Simulation summary

* PbGeS2O8 [R-3m]: r2SCAN average electron effective mass 0.73 m₀
* Co<sub>3</sub>CuPt [R3m]: SevenNet-0 (machine-learned potential) minimum optical phonon frequency ω<sub>min</sub> at the Γ point (imaginary modes negative) 50.85 cm^-1
* GeTi<sub>8</sub> [I4/mmm], +2% uniaxial strain parallel to [110]: GFN1-xTB (tight binding) average volume per atom 17 Å3/atom
* HfSbV [I4/mmm]: MS0 average volume per atom 19 Å3/atom
* GaNbO<sub>4</sub> [P1]: PET-MAD-S 1.6+D3(BJ) (machine-learned potential) average volume per atom 13 Å3/atom [observed: GaNbO4 (C2): volume 12.59 Å³/atom (diffraction)]
* C16H24I4CuN2 [C2]: N12 (remark: doubtful: the gap is so narrow that the bands may be inverted) hole effective mass (harmonic mean over directions) 4.713 m₀
* YFeGa [P4/nmm]: MACE-MPA-0 (machine-learned potential) enthalpy of formation -0.3 eV per atom
* Al<sub>6</sub>AsGa<sub>2</sub>N<sub>4</sub>Sb<sub>3</sub> [Cm]: HSE06 calculated VBM–CBM gap 0.0 eV